Computed values

Q: What does HSE give for ScRuCo₂C in P4/mmm, tetragonal (-2% biaxial strain in the (001) plane)?
A: The calculated band gap is 0.00 eV.

Task: estimate the r²SCAN result for CuIn₂ in P4/mmm, tetragonal.
Answer: density 7.692 g/cm³, mean distance to the nearest neighbour 2.739 Å, lattice constant a 4.491 Å, lattice constant c 3.138 Å and mean distance from the Cu site to its 10 nearest neighbours 2.819 Å

Q: What does GGA-PBEsol give for GaVO₄ in I-4, tetragonal?
A: The lattice constant a is 5.505 Å, the lattice constant c is 8.065 Å, the density is 2.509 g/cm³ and the mean distance to the nearest neighbour is 1.722 Å.

Q: What does r²SCAN give for SeO₃ in R-3c, rhombohedral?
A: The density is 5.521 g/cm³, the mean distance to the nearest neighbour is 1.813 Å, the lattice constant a is 4.650 Å, the lattice constant c is 12.23 Å and the mean distance from Se to its 6 nearest neighbours is 1.813 Å.
When SeO3 (P-421c) is measured, the density is 3.44 g/cm³.

Q: What does BEEF-vdW give for InB₄PSb₄ in I-4, tetragonal?
A: The hole mass (harmonic mean over directions) is 0.218 m_e.

Task: estimate the LDA result for In₃Ga₂P₄As in Imm2, orthorhombic (remark: doubtful: the gap is so narrow that the bands may be inverted).
Answer: mean electron mass 0.03 m_e

Q: What does GGA-PBEsol give for YCo₂B₂ in Fddd, orthorhombic?
A: The bulk modulus is 188 GPa.

Q: What does LDA give for ScInGaN₃ in P3m1, trigonal?
A: The hole mass (harmonic mean over directions) is 0.641 m_e.

Q: What does PET-OMAD-S (machine-learned potential) give for BaGa3In in I4mm?
A: The energy of formation is -0.41 eV/atom.

Task: estimate the BEEF-vdW result for NiCN₂ in P-6m2, hexagonal (at 4 GPa).
Answer: volume 9.8 Å³/atom
Experimentally, NiCN2 (P63/mmc) at ambient pressure has a volume of 9.98 Å³/atom (293 K, diffraction).

Q: What does PET-OMat-S (machine-learned potential) give for CdWN2 in P63mc?
A: The elastic constant C44 is 46.66 GPa, the Poisson's ratio (Hill average) is 0.292, the longitudinal speed of sound in a polycrystal is 5.124 km/s, the transverse speed of sound in a polycrystal is 2.777 km/s and the elastic Debye temperature is 400.0 K.

Q: What does r²SCAN+SOC give for SrMg₂Rh in R3m, rhombohedral?
A: The density of states within about 0.2 eV of the Fermi level is 0.459 states/eV per atom and the mean Fermi velocity is 5.304 10⁵ m/s.

Task: estimate the GGA-PBEsol result for In5As4Sb in I-4.
Answer: lowest optical phonon at the zone centre (negative if imaginary) 52.30 cm⁻¹, mean lattice thermal conductivity at 300 K 12.52 W/(m K), lattice thermal conductivity across the c axis at 300 K 12.72 W/(m K), lattice thermal conductivity along the c axis at 300 K 12.12 W/(m K) and mean lattice thermal conductivity at 300 K with a single isotope of each element 12.54 W/(m K)

Q: What does PET-OMAD-S (machine-learned potential) give for Ca₂ScWS₃O₃ in P1, triclinic?
A: The lowest optical phonon at the zone centre (negative if imaginary) is 89.19 cm⁻¹.

Task: estimate the r²SCAN result for Ba₃Cu₂Cd₂As₄ in P-3m1, trigonal.
Answer: volume 26.3 Å³/atom

Task: estimate the RPA@r²SCAN result for AlGaCO in Pmm2, orthorhombic.
Answer: energy of mixing from Al2CO and Ga2CO in the P-4m2 structure -3.522 meV/atom

Q: What does r²SCAN give for FeBe3 in P4/mmm (+1.6% uniaxial strain along [110]) (remark: not the ground state)?
A: The volume is 8.6 Å³/atom.

Task: estimate the PET-OMat-S (machine-learned potential) result for Sc6Ag4AlIn in I4/mmm.
Answer: elastic constant C44 50.64 GPa, Poisson's ratio (Hill average) 0.333, longitudinal speed of sound in a polycrystal 4.500 km/s, transverse speed of sound in a polycrystal 2.254 km/s and elastic Debye temperature 274.4 K

Task: estimate the HSE result for NaAgHgGeSSe₃ in P1, triclinic.
Answer: calculated smallest direct gap 1.283 eV

Task: estimate the HSE result for LaPo in Fm-3m.
Answer: calculated band gap 0.00 eV

Task: estimate the PET-MAD-S 1.6 (machine-learned potential) result for V₃SnN in Pm-3m, cubic.
Answer: longitudinal speed of sound in a polycrystal 6.138 km/s, transverse speed of sound in a polycrystal 2.842 km/s and elastic Debye temperature 406.8 K

Task: estimate the rVV10 result for Sb₄Se₃ in R-3m, rhombohedral (at 2 GPa).
Answer: lowest optical phonon at the zone centre (negative if imaginary) 36.18 cm⁻¹

Task: estimate the HSE result for Cu3Au-type NiPt₃ (remark: doubtful).
Answer: energy of formation -0.14 eV/atom

Task: estimate the GGA-PBEsol result for Mg2AuCu in P4/mmm (on the lattice of Mg2AuAg).
Answer: calculated band gap 0.00 eV

Q: What does HSE give for ScNi5 in F-43m?
A: The volume is 12.1 Å³/atom.
Experiment gives ScNi5 (P6/mmm) a volume of 12.34 Å³/atom (diffraction).

Task: estimate the HSE result for RbK₃In₄Pb₂Sn₂ in I4mm, tetragonal.
Answer: volume 35.2 Å³/atom

Q: What does PET-OMAD-S (machine-learned potential) give for Sc₃Y₂N₅ in I4/mmm, tetragonal?
A: The shear modulus (Hill average) is 140.5 GPa, the Young's modulus (Hill average) is 334.3 GPa, the elastic constant C11 is 364.2 GPa, the elastic constant C12 is 91.82 GPa, the elastic constant C13 is 82.74 GPa and the elastic constant C33 is 372.7 GPa.

Q: What does r²SCAN+rVV10 give for MgSnO₃ in Pnma, orthorhombic?
A: The calculated band gap is 3.08 eV.
As measured, MgSnO3 (phase not stated) has an optical gap of 3.38 eV (film, direct allowed, spray-deposited from 1:1 Mg:Sn solution, annealed at 500 C, Tauc plot).

Task: estimate the PBEsol+DMFT result for Ba₂FeAgO₆ in Fm-3m, cubic (remark: not the ground state).
Answer: largest lasting moment of a d shell in the paramagnet 3.145 μB and largest instantaneous moment of a d shell 3.381 μB

Task: estimate the BEEF-vdW result for Heusler HfPd₂Sn.
Answer: energy of formation -0.66 eV/atom

Q: What does r²SCAN give for MnCoPtNi in Pmmm, orthorhombic?
A: The longest distance from Co to its first shell of neighbours is 2.654 Å.

Q: What does r²SCAN give for L21 Co₂FeAl (+1.5% uniaxial strain along [111])?
A: The density of states within about 0.2 eV of the Fermi level is 0.303 states/eV per atom, the mean Fermi velocity is 5.674 10⁵ m/s, the spin polarisation near the Fermi level is 23.98 %, the largest spin moment on one atom is 2.953 μB, the energy relative to the unstrained cell is 2.835 meV/atom and the uniaxial stress, positive in tension is 5.276 GPa.
Experimentally, CoFe0.5Al0.5 (Pm-3m) has an ordered moment of 2.68 μB (film, 10 nm, for Fe, 300 K, XMCD sum rules).